Simulation summary

At the r²SCAN+rVV10 level, trigonal Te [P3_121] shows a volume of 34.4 A^3/atom. Measurements on Te (P3121) find a volume of 33.99 Å³/atom (diffraction).
According to PBE, GaN2Sc [P3m1] (cell parameters taken from InGaN2) has a C33 of 199.3 GPa, a C44 of 46.16 GPa, an isotropic Poisson ratio (VRH) of 0.286, a longitudinal sound speed in the polycrystalline material of 6.815 km s⁻¹, a S-wave velocity of the polycrystalline material of 3.728 km s⁻¹ and a Debye temperature from elastic constants of 514.7 K.